First-principles data

EAM (force field) run on Au (space group Fm-3m), +0.8% uniaxial strain along [001] finished: volume = 17 Å³/atom; vs measured: unstrained Au (Fm-3m): volume = 16.96 Å³/atom (diffraction)
HSE06@PBE run on ZrP2S6 (space group Fdd2, no. 43), ε_biax = +2.4% in the (100) plane finished: calculated smallest direct gap = 3.194 eV
r²SCAN run on Sc2TiFeO6 (space group Amm2, no. 38) finished: net moment = 0.4 μB/atom
r²SCAN run on zirconium titanate (ZrTiO4) (space group P2_1/m, no. 11), at 9 GPa (remark: doubtful) finished: hole mass (harmonic mean over directions) = 1.214 m_e
PBEsol run on ScZnInO4 (space group R3m) finished: static permittivity = 14
PBE run on Ba2ZrNbO6 (space group Fm-3m, no. 225) finished: Poisson's ratio (Hill average) = 0.270, longitudinal speed of sound in a polycrystal = 6.582 km/s, transverse speed of sound in a polycrystal = 3.696 km/s, elastic Debye temperature = 501.9 K
r²SCAN run on Li2NiTi3O8 (space group R3, no. 146) finished: net moment = 0.0 μB/atom
HSE06@PBE run on CdHgZn3Te5 (space group Cm, no. 8) finished: calculated smallest direct gap = 1.448 eV
r²SCAN run on SnSi3 (space group P-4m2, no. 115), cell parameters taken from GeSi3 finished: shear modulus (Hill average) = 50.98 GPa, Young's modulus (Hill average) = 135.1 GPa, elastic constant C11 = 208.9 GPa, elastic constant C12 = 73.74 GPa, elastic constant C13 = 103.8 GPa
HSE06@PBE run on ilmenite-type lithium metaarsenate finished: calculated band gap = 5.8 eV
WC run on Hf3Si3N8 (space group Pm, no. 6) finished: energy of formation = -1.5 eV/atom
PBEsol run on GaLuO3 (space group R3c, no. 161) finished: mean electron mass = 0.36 m_e
HSEsol run on α-cristobalite germanium dioxide (space group P4_12_12, no. 92) finished: calculated smallest direct gap = 4.885 eV; vs measured: GeO2 (rutile, P42/mnm): band gap = 4.68 eV (10 K, optical absorption)
PBE+D3(BJ) run on Sn4GeS5Se5 (space group P3m1, no. 156), -2% uniaxial deformation along [11-20] finished: mean transverse strain = 0.710 %
r²SCAN run on NbV2MoS6 (space group R3, no. 146), ε_biax = +1.5% in the (0001) plane (remark: doubtful: it relaxed to a cell whose proportions differ from the given one's by over 8%) finished: net moment = 0.5 μB/atom
PET-MAD-S 1.6 (machine-learned potential) run on Sc2GeHfO7 (space group Cm) finished: volume = 13 Å³/atom
PBEsol run on Fe4Se3Te (space group Pmm2, no. 25), (001) plane strained biaxially by +2%, remaining dimensions unchanged finished: net moment = 1.0 μB/atom
r²SCAN run on W3Mo5 (space group Cmm2, no. 35), +2.4% uniaxial deformation along [100] finished: volume = 16 Å³/atom
GFN1-xTB (tight binding) run on beta-silicon nitride, +1.2% uniaxial deformation along [1-100] finished: mean electron mass = 1.26 m_e; vs measured: Si3N4 (amorphous): electron mass = 0.5 m_e (film, approximate value)
MACE-MPA-0+D3(BJ) (machine-learned potential) run on WMoS4 (space group P-6m2, no. 187), ε_biax = +1.5% in the (0001) plane finished: volume = 18 Å³/atom
PET-OMat-S (machine-learned potential) run on In4Al2N3Sb3 (space group P3m1, no. 156) finished: lowest optical phonon at the zone centre (negative if imaginary) = 14.74 cm⁻¹
AM05 run on VCoSi (space group F-43m, no. 216), +3% strain along the [001] axis, no transverse cell relaxation finished: energy relative to the unstrained cell = 11.93 meV/atom, uniaxial stress, positive in tension = 9.679 GPa
PBE run on BeSc2P2Te (space group P-6m2, no. 187) finished: volume = 24 Å³/atom
PBEsol run on SnBiSbTe4, freestanding sheet, ε_biax = +3% in plane finished: ionization energy = 5.2 eV
PBEsol run on LiNbOH3 (space group P-1, no. 2) (remark: doubtful: it includes the strain energy of another functional's geometry) finished: energy of formation = -0.7 eV/atom
SevenNet-l3i5 (machine-learned potential) run on HfNbCN (space group P4/mmm, no. 123) finished: energy of formation = -1.2 eV/atom
WC run on CoWP (space group Pnma, no. 62), applied [010]–[001] shear of +3.6% finished: density of states within about 0.4 eV of the Fermi level = 0.629 states/eV per atom, energy relative to the unstrained cell = 5.955 meV/atom, shear stress = 4.364 GPa
HSE06@PBE run on CdHgS2 (space group Cm, no. 8), -1% uniaxial deformation along [100] finished: calculated smallest direct gap = 1.198 eV
LDA (VWN) run on TaWMo2Si8 (space group Pmmm, no. 47), ε_biax = +1.5% in the (100) plane finished: density of states within about 0.4 eV of the Fermi level = 0.222 states/eV per atom
HSE06 run on pyrite-type palladium diarsenide finished: calculated band gap = 0.0 eV
PBE run on CuP2 (space group P21/c), +1% biaxial strain in the (010) plane, other dimensions held finished: mean distance to the nearest neighbour = 2.239 Å, shortest distance from Cu to its first shell of neighbours = 2.278 Å, longest distance from Cu to its first shell of neighbours = 2.503 Å
HSE06@PBE run on GaSbBr6, sheet finished: electron affinity = 4.2 eV